PET-MAD-S 1.6 (machine-learned potential) predicts that a neutral Pb vacancy (site 2 of 2) in Pb4SnSe5 (space group C2/m) (30-atom cell, from the pure elements) has a ΔE$_f$ of 1.31 eV.
HSE06@PBE gives a 2D slab of molybdite (MoO$_3$) (2 ML) a CBM depth below vacuum of 6.30 eV. Experiment gives MoO3 (Pnma) an electron affinity of 6.4 eV.
BLYP predicts that the (11-20) surface of GaAlAs2 (space group R3m) (4.0 Å film) has a CBM depth below vacuum of 3.15 eV.
PW91 gives the (11-20) surface of CdHgSe2 (space group P3m1) (8.7 Å film) a calculated min. direct gap of 1.373 eV.
PBEsol gives the (10-10) surface of Mn3FeTe4 (space group P-3m1) (10.6 Å film) a workfunction of 4.60 eV.
PBEsol gives the (11$\bar{2}$0) hexagonal TaNbN$_2$ surface (space group P$\bar{6}$m2) (8.8 Å slab) a calculated bandgap of 0.00 eV.
WC gives rhombohedral V$_3$MoO$_6$ (space group R3) (remark: doubtful: it includes the strain energy of another functional's geometry) a formation energy from the elements of -2.14 eV/atom.
AM05 predicts that the (11$\bar{2}$0) rhombohedral MnNiTe$_2$ surface (space group R$\bar{3}$m) (7.6 Å slab) (remark: doubtful) has a DOS near E$_F$ (about ±0.2 eV) of 0.734 states/eV per atom, a spin polarisation in the vicinity of the Fermi level of 21.31 % and a largest atomic spin magnetic moment of 4.141 μ_B.
PBE predicts that orthorhombic ZrPtSi$_2$ (space group Pmn2$_1$) has a DOS near E$_F$ (about ±0.2 eV) of 0.276 states/eV per atom.
PBE gives Li incorporated on the Be sublattice (LiBe) in α-quartz BeF$_2$ (doped with 11.1% lithium) a cell spin magnetic moment of 1 μ_B and a largest atomic spin magnetic moment of 0.204 μ_B.
LAK predicts that a neutral S interstitial in defect chalcopyrite ZnGa2S4 (space group I-4) (35-atom cell, from the pure elements) (remark: doubtful: it includes the strain energy of another functional's geometry) has a ΔE$_f$ of 2.82 eV.
PET-OMat-S (machine-learned potential) gives the (10-11) surface of mitrofanovite Pt3Te4 (space group R-3m) (10.4 Å film) an E$_{surf}$ of 0.64 J m⁻².
revPBE gives the (11$\bar{2}$0) hexagonal RhCo surface (space group P$\bar{6}$m2) (4.0 Å slab) a DOS near E$_F$ (about ±0.2 eV) of 1.304 states/eV per atom, a spin polarisation in the vicinity of the Fermi level of -26.93 % and a largest atomic spin magnetic moment of 2.106 μ_B.
PBE gives Ta substituting for Ti in TiCoPt2Al2 (space group Amm2) (1 in 6) a ΔE$_{sub}$ of 0.95 eV.
PBE gives orthorhombic Au$_4$PbSiP$_4$ (space group Amm2) a DOS near E$_F$ (about ±0.4 eV) of 0.287 states/eV per atom.
HSE06@PBE predicts that Au incorporated on the Mg sublattice (AuMg) (site 3 of 3) in hexagonal Mg$_2$ZnO$_3$ (space group P$\bar{6}$m2) (1 out of 16) has a calculated energy of the lowest unoccupied state relative to the highest occupied state of 1.722 eV, a cell spin magnetic moment of 1 μ_B and a largest atomic spin magnetic moment of 0.430 μ_B.
EAM (force field) predicts that monoclinic PdNi$_4$ (space group C2/m) has a lowest Γ-point phonon frequency excluding acoustic modes (imaginary reported as negative) of 121.2 1/cm.
rev-vdW-DF2 predicts that rock-salt LaSe has a calculated bandgap of 0.00 eV. When LaSe (Fm-3m) is measured, the band gap is 0 eV (NaCl type, a metal, no gap).
LDA gives hexagonal TiNbAlC (space group P$\bar{6}$m2) ((0001) biaxial strain, ε$_∥$ = +0.5%) a DOS near E$_F$ (about ±0.4 eV) of 0.352 states/eV per atom.
PBEsol gives α-BeO a volume per atom of 6.9 Å3/atom. As measured, BeO (P63mc) has a volume of 6.90 Å³/atom (diffraction).
r2SCAN predicts that Ag2SeO4 (space group Fddd) has a crystallographic density D$_x$ of 5.770 g/cc, an average nearest-neighbour interatomic distance of 1.861 angstrom, an a of 5.823 angstrom, a b of 11.05 angstrom, a cell length c of 12.83 angstrom and a mean interatomic distance between selenium and its 4 nearest neighbouring atoms of 1.665 angstrom. Measurements on it find a = 6.053, b = 10.39, c = 13 Å (diffraction, on the paper's own axes).
LDA gives a sheet of HfSeTe (space group P3m1) (1 layer) (remark: doubtful) a workfunction of 5.08 eV.
MACE-MPA-0+D3(BJ) (machine-learned potential) predicts that monoclinic Bi$_3$SbTe$_6$ (space group Cm) has a volume per atom of 33.4 Å3/atom.
PBE predicts that the (111) cubic K$_2$PdCl$_6$ surface (space group Fm$\bar{3}$m) (17.2 Å slab) has an ionization energy of 6.85 eV.